| Crystal | Symmetry | Case | Theory | Remark | Result | experimental value |
|---|---|---|---|---|---|---|
| Ag2PdPt5 | Immm, No. 71 | uniaxial [001] strain of +1.6%, laterally clamped | EAM (force field) | without LO-TO splitting | top zone-centre optical mode 214 cm-1 | - |
| LiCaSeCl | R3m | - | hybrid DFT (HSE06) | doubtful: it includes the strain energy of another functional's geometry | heat of formation -1.8 eV atom⁻¹ | - |
| In3GaP3As | Pm | at 4 GPa | hybrid DFT (HSE06) | - | theoretical minimum direct band gap 1.505 eV | - |
| Cs2NaRhCl6 | Fm-3m | - | TM | - | CBM effective mass 0.75 m_e | - |
| Pt3Al | Pm-3m | +1.6% biaxial strain in the (110) plane | r2SCAN+SOC | - | density of states within about 0.2 eV of the Fermi energy 0.626 states/eV per atom; average v_F 3.603 10⁵ m/s; strain energy 9.577 meV atom⁻¹; mean biaxial stress (tension positive) 6.424 GPa | - |
| double perovskite Ba2O6SbSc | - | - | N12 | - | lowest Γ-point phonon frequency excluding acoustic modes (imaginary reported as negative) 102.1 cm-1; average high-frequency dielectric constant 4.390; long-wavelength index of refraction (isotropic average) 2.095; signed birefringence (n_ε − n_ω) 0.000 | - |
| RuTa2Ti | F-43m, No. 216 | pressure: 9 GPa | AM05 | without LO-TO splitting | top zone-centre optical mode 277 cm-1 | - |
| AlP | P4_2/mnm, No. 136 | -3% biaxial strain parallel to (100) | RS-DDH | - | theoretical band gap E_g 2.5 eV | unstrained AlP (F-43m): band gap = 2.5 eV |